First-principles data

formula	symmetry	method	mean atomic volume [A^3/atom]	experiment
HfSH2	Pmn21, No. 31	MACE-MPA-0 (machine-learned potential)	11.0	-
NiMoTi2	P4/mmm, No. 123	PET-OMAD-S (machine-learned potential)	14.2	-
HgCu2SiSTe2Se	Cm, No. 8	DFT-LDA	23.4	-
α-HfNCl	-	vdW-DF3-opt1	19.0	-
Ga3CuAs2Se2	P-4m2, No. 115	DFT-LDA	21.7	-
Au2Ru2MoTa	Amm2, No. 38	DFT (PBEsol)	15.7	-
AgNaF4	I4/mcm, No. 140	r2SCAN meta-GGA	13.2	volume = 13.50 Å³/atom (diffraction)
WNi2Au	P4/mmm	MACE-MPA-0 (machine-learned potential)	14.1	-